First-principles data

Crystal; Space group; Functional; Result; expt.
Sr₃Ge₂As₄; C2/c, no. 15; r²SCAN+SOC; r²SCAN bandgap including SOC 0.91 eV; -
RhSrGe; P2₁3, no. 198; DFT-r2SCAN; "mean Sr Bader volume 20.2 Å^3; mean Rh Bader volume 27.1 Å^3; mean Ge Bader volume 24.0 Å^3"; -
In₄IrRuLa₂; Amm2, no. 38; DFT-r2SCAN; heat of formation -0.6 eV per atom; -
Zn₁₀LaCa; Pmmm, no. 47; DFT-r2SCAN; "Drude plasma frequency 4.75 eV; r.m.s. Fermi speed 6.86 ×10⁵ m/s; λ × ρ0 16.2 ×10⁻¹⁶ Ω m²; minimum plasma energy ħω_p 3.77 eV; largest intraband plasma frequency 5.75 eV; product of bulk resistivity and mean free path (ρ0λ) along the optimal axis 12.2 ×10⁻¹⁶ Ω m²"; -
CsSbTeO6; P312; DFT-r2SCAN; "average Bader charge of Cs 0.93 e; average Bader charge of Sb 3.03 e; average Bader charge of Te 3.38 e; average Bader charge of O -1.22 e"; -
IrRuMgSb; F4̄3m, no. 216; DFT-r2SCAN; bulk modulus 187 GPa; -
EuMg2Bi2; P-3m1; r²SCAN+rVV10; cell volume per atom 31 A^3/atom; volume 30.90 Å³/atom (173 K, diffraction)
C₂₀H₂₀N₄; P1̄, no. 2; r²SCAN+rVV10 shifted to the HSE06 gap; "threshold energy for direct absorption of 1 per micrometer 3.82 eV; calculated absorption onset energy minus bandgap 0.04 eV; threshold energy for direct absorption of 10 per micrometer 5.26 eV; direct optical absorption coefficient α at λ = 589 nm 0.00 per μm; ideal PCE at 0.5 μm absorber thickness (direct transitions only) 0.2 %"; -
PtNiY₂; Pmc2₁, no. 26; DFT-r2SCAN; "stiffness coefficient c11 125 GPa; stiffness coefficient c12 96.5 GPa; stiffness coefficient c13 89.3 GPa; stiffness coefficient c22 137 GPa; stiffness coefficient c23 65.9 GPa; stiffness coefficient c33 113 GPa"; -
Ba2GeN; Pnma; r²SCAN+rVV10; incompressibility K 36.5 GPa; -
Au₂CoY₈; C2/m, no. 12; DFT-r2SCAN; cell volume per atom 27 A^3/atom; -
Pa₂CuLi₂S₆; C2/m, no. 12; DFT-r2SCAN; abs(m_spin) on Pa (SOC) 0.38 Bohr magnetons; -
PdScY₂O; P4/mmm, no. 123; DFT-r2SCAN; "n(O 2p) per atom summed over filled states 4.9; EF-referenced center of mass of the occupied O 2p partial DOS -6.86 eV"; -
ScCdAgBr₆; P3̄1c, no. 163; r²SCAN+rVV10 shifted to the HSE06 gap; "n∞ 2.07; high-frequency dielectric constant ε∞ 4.27; index of refraction at 589 nm 2.15; long-wavelength birefringence 0.014; birefringence at 589 nm 0.015; Abbe's number 17"; -
PdIr₂CoLa₆; R3, no. 146; DFT-r2SCAN; worst-axis resistivity scaling figure of merit ρ0 × λ 32.3 ×10⁻¹⁶ Ω m²; -
TlCo2PaO6; Cmcm; r²SCAN+U; "abs(m_spin) on Co (SOC) 2.76 Bohr magnetons; abs(m_spin) on O (SOC) 0.23 Bohr magnetons"; -